Al4B2As5Sb (P3m1) by rSCAN (remark: doubtful: it includes the strain energy of another functional's geometry) → formation enthalpy -0.2 eV atom⁻¹
Ba4Ga3Si (Pmm2) by r2SCAN → D(E) averaged from about 0.2 eV below to about 0.2 eV above E_F 0.933 states/eV per atom
In6P3AsSb2 (P3m1), +2% uniaxial strain along [0001], other dimensions held by HSE06 → theoretical band-gap energy 0.0 eV
TaRu2In (Fm-3m), +6.75% shear strain between [110] and [001] by r2SCAN+SOC (remark: doubtful: the average over energy may be far from the value at the Fermi level itself, and can even change the other way) → D(E) averaged from about 0.2 eV below to about 0.2 eV above E_F 0.102 states/eV per atom
Mg4CdHgBe2Se8 (Pm) by r2SCAN → formation enthalpy -1.0 eV atom⁻¹
TaRuP (Pnma) by PET-MAD-S 1.6 (machine-learned potential) → formation enthalpy -0.8 eV atom⁻¹
SC16 GaAs by r2SCAN → a-axis lattice constant 6.961 angstrom, calculated density 5.696 g/cm^3, mean nearest-neighbor separation 2.413 angstrom, shortest As–neighbor distance in the first coordination shell 2.413 angstrom, d_max from As to its first coordination shell 2.512 angstrom; vs lab value: GaAs (cubic, F-43m): density 5.32 g/cm³ (298 K)
CeIrAl4Ga2 (P4/mmm), at 3 GPa by PBEsol → D(E) averaged from about 0.2 eV below to about 0.2 eV above E_F 0.843 states/eV per atom
MgCdZnSe2S (P21) by HSE06 → calculated density 4.372 g/cm^3, mean nearest-neighbor separation 2.471 angstrom
C4H7I2NS2 (Cc), at 2.5 GPa by PBEsol+D3 → cell volume per atom 12 Å^3/atom; vs lab value: C4H7I2NS2 (Cc) at ambient pressure: volume 15.58 Å³/atom (293 K, diffraction)
Fe2Mn (Immm) by v2-sregTM (remark: not the ground state; doubtful) → D(E) averaged from about 0.2 eV below to about 0.2 eV above E_F 0.997 states/eV per atom, mean Fermi speed 3.298 10⁵ m/s, near-E_F spin polarization -20.44 %, maximum atom-resolved spin moment 1.754 μB
C3H9In (P42/n), at 3 GPa by vdW-DF-cx (remark: doubtful) → directionally averaged hole effective mass (harmonic mean) 1.334 m_e
BaLaPd2As2 (P-3m1) by PET-OMat-S (machine-learned potential) → K_0 70 GPa
C12H24N2Te2 (P-1) by HSE06+D3(BJ) → theoretical band-gap energy 1.7 eV
HfIrPd (Cmcm) by r2SCAN → formation enthalpy -0.8 eV atom⁻¹
Ge3Bi2Se6 (R3m) by r2SCAN+rVV10 → D(E) averaged from about 0.4 eV below to about 0.4 eV above E_F 0.170 states/eV per atom
Cs2NaScCl6 (P4/mmm), P4/mmm order with 67% unlike pairs by HSE06 → total energy with respect to the Fm-3m-ordered phase 36.73 meV atom⁻¹
Sn3WSe8 (R-3m) by rMS-RPBEl (remark: doubtful: the average over energy may be far from the value at the Fermi level itself, and can even change the other way) → D(E) averaged from about 0.4 eV below to about 0.4 eV above E_F 0.454 states/eV per atom
Ni5PdIn2 (I4/mmm) by PBEsol → D(E) averaged from about 0.2 eV below to about 0.2 eV above E_F 1.020 states/eV per atom, near-E_F spin polarization -47.15 %, Voigt–Reuss–Hill shear modulus 69.32 GPa, VRH Young's modulus 183.9 GPa, elastic stiffness constant C11 290.8 GPa, elastic stiffness constant C12 94.10 GPa
Sn7S5SeTe (R3m) by HSE06 → theoretical smallest valence-to-conduction band gap at the same k-point 0.378 eV
CoNiAl12 (P-1), +2.4% uniaxial strain along [001], other dimensions held by r2SCAN → theoretical band-gap energy 0.0 eV
Pd4Ag5 (Immm), +1.5% biaxial strain in the (100) plane by EAM (force field) → E_strained − E_unstrained 4.198 meV atom⁻¹, mean biaxial stress (tension positive) 2.774 GPa
ScRuZn5 (P4/mmm), -1.2% biaxial strain in the (001) plane by MACE-MPA-0 (machine-learned potential) (remark: doubtful: it relaxed to a cell whose proportions differ from the given one's by over 8%) → cell volume per atom 17 Å^3/atom
Mn3Si (Fm-3m), -0.5% biaxial strain in the (001) plane by PBEsol+DMFT → maximum PM-phase persistent d-shell moment 2.193 μB, largest instantaneous d-shell magnetic moment 2.679 μB